Calculated properties

| formula | symmetry | system | theory | result | lab value |
|---|---|---|---|---|---|
| MoWTi2S2Se6 | No. 25 | (010) in-plane biaxial strain of +2% | r2SCAN+D3(BJ) | lowest optical phonon at the zone centre (negative if imaginary) 22.42 cm⁻¹ | - |
| MgAgCsTe2 | No. 119 | uniaxial strain ∥ [100]: +3% | PET-OMat-S (machine-learned potential) | volume 35.3 Å³ per atom | - |
| SrCaI2Br2 | P-1 | - | DFT (r2SCAN) | static dielectric constant 7.8 | - |
| InSb3STe5 | No. 8 | - | HSE06+D3(BJ) | calculated band gap 0.60 eV | - |
| SnPt2Ir | No. 123 | - | DFT (LDA) | density of states within about 0.2 eV of the Fermi level 0.536 states/eV per atom; mean Fermi velocity 3.488 10⁵ m/s | - |
| AuInSb2 | No. 65 | - | DFT-PBEsol | lowest optical phonon at the zone centre (negative if imaginary) 56.33 cm⁻¹ | - |
| C2Cl4S2 | P21/c | at 3 GPa | r2SCAN+D3(BJ) | longest distance from S to its first shell of neighbours 1.816 Å; change in volume -15.01 % | - |
| Heusler GaMnCo2 | - | uniaxially strained by +4.5% along [111], zero transverse strain | hybrid DFT (HSE06) | calculated band gap 0.00 eV | unstrained GaMnCo2 (Fm-3m): band gap = 0 eV (a metal, no gap) |